Computed values

Within r2SCAN meta-GGA, Ca3Al2As4 in C2/c is found to have a D_calc of 3.61 g cm⁻³, a ΔE vs. competing phases of -23 meV per atom and an E_coh of 3.92 eV atom⁻¹. When it is measured, the density is 3.71 g/cm³ (X-ray density, X-ray diffraction). Within r2SCAN meta-GGA, the (021) surface of AgMg2F5 in Cmcm is found to have a valence band maximum below the vacuum level of 6.01 eV. PtCuIn4 in P4/mmm was studied in r2SCAN meta-GGA, where its D_calc equals 9.29 g cm⁻³, its ΔE vs. competing phases equals 0 meV per atom, its E_coh equals 3.54 eV atom⁻¹ and its total density of states (TDOS) at EF equals 0.34 per eV per atom. Within RPBE, HfZr3 in P6/mmm (slab: large) (remark: −2.15 eV on another face) is found to have an E_ads of OH (RPBE) of -1.909 eV. a (001)-oriented Sc4S5 surface in I4/m was studied in r2SCAN meta-GGA, where its surface energy equals 0.54 J m⁻². Within PBE0, AgHf14ZrO32 in P1 is found to have a cell volume per atom of 11.6 Å³/atom. Fe on Al's site in YAl7N8 in Cm was studied in r2SCAN, against HSE06's band edges, where its donor CTL below the CB minimum equals 3.55 eV, its acceptor ionization energy ΔEA from the valence band edge equals 3.05 eV, its defect emission peak energy equals 2.42 eV and its classical capture barrier height in the configuration coordinate diagram equals 2.31 eV. Ac2SnTe in I41/amd was studied in r2SCAN+rVV10, where its bulk modulus B equals 48 GPa. Within r2SCAN meta-GGA, WIr2Zn in Pmm2 is found to have a formation energy of -0.12 eV atom⁻¹. Within r2SCAN meta-GGA, TiVCu2 in P4/nmm is found to have a cell volume per atom of 13.2 Å³/atom. Within RPBE, a (110)-oriented Ti2CoNi surface in P4/mmm (slab: large) is found to have an O adsorption energy (RPBE) of -2.38 eV. An interstitial B atom (B_i) in Hg2CdTe3 in Cc was studied in r2SCAN+rVV10, where its binding energy of a single interstitial B atom equals -2.89 eV, its relaxation volume of one B interstitial equals 4.9 Å³ and its change in total magnetization of the cell upon insertion of one B atom equals 0.00 μ_B. a (10-11)-oriented RuIr2Si2 surface in P-3m1 was studied in r2SCAN meta-GGA, where its E_vac − EF equals 5.04 eV. anatase titanium dioxide in I4_1/amd was studied in r2SCAN+rVV10, where its D_calc equals 3.91 g cm⁻³, its ΔE vs. competing phases equals 7 meV per atom and its E_coh equals 6.91 eV atom⁻¹. As measured, it has a density of 3830 kg/m³, or 3.83 g/cm³ (anatase) and a cohesive energy of 6.5625 eV per atom (anatase, 0 K). Ca3CdSe4 in P-43m was studied in r2SCAN+rVV10, where its elongation of the Wulff shape equals 1, its flatness of the Wulff construction equals 1, its area-averaged γ of the equilibrium crystal shape (ECS) equals 0.55 J m⁻², its energy of formation of a 5 nm nanocrystal equals -1.500 eV atom⁻¹ and its Wulff shape sphericity Ψ equals 0.917. Hf2ZrO in Cc was studied in r2SCAN meta-GGA (remark: 69% if the elements aren't told apart), where its fractional area of the dominant set of symmetry-equivalent faces on the Wulff polyhedron equals 24 %. Within r2SCAN+rVV10, SrTh2As3 in Immm is found to have a cell volume per atom of 28.0 Å³/atom. NaCl-type scandium monosulfide was studied in r2SCAN meta-GGA, where its cell volume per atom equals 17.7 Å³/atom. In the lab, it shows a volume of 17.23 Å³/atom (diffraction). chalcopyrite LiGaTe2 in I-42d was studied in HSE06 hybrid DFT, where its theoretical energy band gap equals 2.52 eV. When it is measured, the band gap is 2.41 eV (chalcopyrite, single crystal, 298 K). Within r2SCAN meta-GGA, La3Ni2Cu3 in Cmcm is found to have a D_calc of 7.11 g cm⁻³, a ΔE vs. competing phases of 7 meV per atom, an E_coh of 4.32 eV atom⁻¹ and a total density of states (TDOS) at EF of 0.67 per eV per atom. Within HSE06 hybrid DFT, ditellurium pentoxide in P2_1 is found to have a theoretical Eg^dir of 3.50 eV and a theoretical band gap with SOC of 3.25 eV. Within r2SCAN with spin-orbit coupling, AgCuZnSiTe4 in I-4 (temperature: 300, doping: 20) is found to have a conductivity effective mass at an electron concentration of 10²⁰ cm⁻³ and 300 K of 0.27 m₀, a doping-optimized n-type power factor at 300 K for a 10 fs scattering time of 5.1 μW/(cm K²), a peak thermoelectric power factor (PF) for electrons along the most favorable axis at 300 K with a constant relaxation time of 10 fs of 5.7 μW/(cm K²), a hole conductivity effective mass m*c (p = 10²⁰ cm⁻³, T = 300 K) of 0.57 m₀, a (S²σ)_max for hole doping (CRTA, τ = 10 fs, T = 300 K) of 5.1 μW/(cm K²) and a maximum p-type power factor along the best axis at 300 K (τ = 10 fs) of 5.2 μW/(cm K²). Within r2SCAN meta-GGA, CuCr2Te4 in Fd-3m is found to have a magnetization M of 0.78 μ_B/atom. In the lab, CuCr2Te4 (Fd-3m) shows a saturation moment per atom of 0.704 μB (normal spinel). ZrFe15P64 in C2 was studied in r2SCAN meta-GGA, where its formation energy equals -0.29 eV atom⁻¹. BaAlBO4 in Cm was studied in HSE06 hybrid DFT, where its theoretical Eg^dir equals 6.10 eV. K2MnSe2 in Ibam was studied in r2SCAN meta-GGA (remark: another defect is cheaper), where its formation energy of the most stable exchange antisite pair equals 2.48 eV. Y5BS4 in I4/m was studied in r2SCAN+rVV10, where its formation energy equals -2.02 eV atom⁻¹. Within r2SCAN meta-GGA, the (101) surface of LiBaSb in Pnma is found to have a surface energy of 0.51 J m⁻². Within r2SCAN meta-GGA, NdPtSb in P6_3mc is found to have a shear modulus of 39 GPa and an elastic modulus of 103 GPa. Within r2SCAN meta-GGA, RhNb15N16 in Fmm2 (remark: the magnetic order is undecided) is found to have a maximum local magnetic moment of 0.71 μ_B, a Js of 0.04 T, an abs(P(EF)) of 4 % and an energy of the lowest non-ferromagnetic order relative to the ferromagnetic state of 0.0 meV per magnetic atom. a (31-1)-oriented Hf2Nb2C3 surface in C2/m was studied in r2SCAN meta-GGA, where its E_ads of CO (r2SCAN) equals -2.71 eV. a (10-16)-oriented Zr2TiN surface in P6_3/mmc was studied in r2SCAN meta-GGA, where its surface energy equals 1.96 J m⁻².